First-principles data

La3Ni3Bi in P63/m by r2SCAN+rVV10 -> magnetization M 0.00 μ_B/atom
Mg2NbN3 in C2/c, monoclinic by r2SCAN+rVV10 -> ρ_calc 4.17 g/cm^3, signed distance to the hull of all other phases (positive above) -151 meV/atom, cohesive energy per atom 5.41 eV/atom
Mg2Ge3O8 in C2/m, monoclinic by DFT-HSE06 -> calculated lowest direct bandgap 5.66 eV, calculated band gap including spin-orbit coupling 5.38 eV
tetragonal InTe in I4/mcm by DFT-HSE06 -> calculated lowest direct bandgap 0.20 eV, calculated band gap including spin-orbit coupling 0.15 eV; vs measured: band gap = 0.4 eV (tetragonal TlSe-type, 77 K, scanning tunnelling spectroscopy), band gap = 0.22 eV (polycrystal, optical absorption)
HfNiRh2 in P4/mmm, tetragonal by DFT-r2SCAN -> calculated energy gap 0.00 eV
La15Ni8O32 in Cm, monoclinic by r2SCAN+U -> enthalpy of formation -2.94 eV/atom
Li3LuP2 in P-3m1, trigonal by the study of doping limits (r2SCAN+rVV10, against HSE06's band edges) -> EC − EF at the n-type doping limit -0.36 eV, E_pin(p-type) − E_VBM -0.93 eV
Nb3Sb2Te5 in P4_2/mnm, tetragonal by DFT-r2SCAN -> ρ_calc 7.95 g/cm^3, signed distance to the hull of all other phases (positive above) 1 meV/atom, cohesive energy per atom 4.03 eV/atom
Bi12In20PoSe47 in P1, triclinic by HSEsol -> calculated lowest direct bandgap 1.70 eV, ρ_calc 6.31 g/cm^3, signed distance to the hull of all other phases (positive above) 90 meV/atom
CaThN2 in R-3m, rhombohedral by DFT-r2SCAN -> ρ_calc 7.40 g/cm^3, signed distance to the hull of all other phases (positive above) 14 meV/atom, cohesive energy per atom 6.03 eV/atom
LiAgI2 in I-42d, tetragonal by r2SCAN+rVV10 -> ρ_calc 4.58 g/cm^3, signed distance to the hull of all other phases (positive above) 13 meV/atom, cohesive energy per atom 2.71 eV/atom
TiO2-II in Pbcn by DFT-HSE06 -> enthalpy of formation -3.18 eV/atom; vs measured: TiO2 (phase not stated): formation enthalpy = -944.7 kJ/mol, or -3.264 eV/atom (298 K)
PrCuSe2 in P2_1/c, monoclinic by DFT-r2SCAN (remark: 4f levels left out) -> calculated energy gap 1.05 eV
Pt2Ga3 in P-3m1, (11-20) surface by the study of adsorption in the RPA (on RPBE's orbitals and structures) -> RPA site-preference energy of CO (top minus best other site) -0.50 eV
Y2CuGe in Amm2, orthorhombic by RPA on RPBE's orbitals, for r2SCAN's lowest face -> surface energy γ (RPA) 1.05 J m-2
KNdCdTe3 in Cmcm, orthorhombic by HSE06+D3 -> atomic volume 32.9 Å3/atom